According to DFT-r2SCAN, A15 Nb3Bi has a volume per atom of 19.2 Å³/atom.
At the DFT-PBEsol level, TaRu2Al [P4/mmm, No. 123] shows a volume per atom of 14.4 Å³/atom.
According to rev-vdW-DF2, WMoO6 [Amm2, No. 38] has a volume per atom of 12.7 Å³/atom.
At the DFT-PBE level, SnGeSTe [Cm, No. 8] shows a volume per atom of 27.0 Å³/atom.
According to DFT-PBEsol, Cs4IrCuC4 [P-3m1, No. 164] has a volume per atom of 27.8 Å³/atom.
According to MACE-MPA-0+D3(BJ) (machine-learned potential), InGa3Te2SeS [Cm, No. 8] has a volume per atom of 27.9 Å³/atom.
At the rigid-ion Morse (force field) level, GeZrO4 [Cmmm, No. 65] shows a volume per atom of 11.1 Å³/atom. As measured, GeZrO4 (I41/a) has a volume of 10.41 Å³/atom (diffraction).
According to DFT-PBEsol, Ba3SrTa2O9 [P-3m1, No. 164] has a volume per atom of 15.4 Å³/atom. In the lab, Ba3SrTa2O9 (P63/mmc) shows a volume of 16.34 Å³/atom (diffraction).
According to DFT-PBEsol, YSc4Ga2N7 [Cm] has a volume per atom of 11.4 Å³/atom.
At the MACE-MPA-0 (machine-learned potential) level, WMo4 [Fmmm] shows a volume per atom of 15.7 Å³/atom.
At the DFT-r2SCAN level, YSc2Al3N6 [P2/m, No. 10] shows a volume per atom of 11.0 Å³/atom.
According to GFN1-xTB (tight binding), W3MoS5Se3 [Pm, No. 6] (remark: doubtful: it relaxed to a cell whose proportions differ from the given one's by over 8%) has a volume per atom of 17.8 Å³/atom.